DFT results

Crystal	Space group	Case	Functional	net magnetization [μ_B/atom]	experimental value
Fe3 Mn1 Ni5 Pt3	Pmmm	-	WC	1.38	-
K2NiF4-type Sr<sub>2</sub>RuO<sub>4</sub>	-	under uniaxial strain of -1% in the [100] direction	PBE	0.04	-
I2 Mn1	-	sheet	HSE06	0.00	-
Na2 O8 Sn1 V3	Cc	-	r2SCAN	0.36	-
Re3Co3Pt2	Amm2	-	LDA	0.49	-
MnFePd3Ni3	P-4m2	+0.5% uniaxial strain along [110]	PBE	1.21	-
Ir1 Ru1	Pm-3m	-	r2SCAN	1.18	-
As2 Co2 La1	I4/mmm	at the lattice parameters of LaCo<sub>2</sub>P<sub>2</sub>	PBE	0.12	As2 Co2 La1 (I4/mmm): net moment = 0.176 μB/atom (with 1.98 Co atoms per formula unit, at 10 K, from the magnetisation in a field, on a polycrystal)
Ca1 Cr1 F6 Li1	P-31c	FM	PBE	0.33	-
P2 S6 Ti1 V1	-	sheet, both in-plane lattice constants changed by -0.8%	LDA	0.10	-
LaFeNi4	P-6m2	+2.25% biaxial strain in the (0001) plane	PBE	0.66	-
CdMnTe2	Cm	-0.75% biaxial strain in the (001) plane	PBEsol0	0.00	-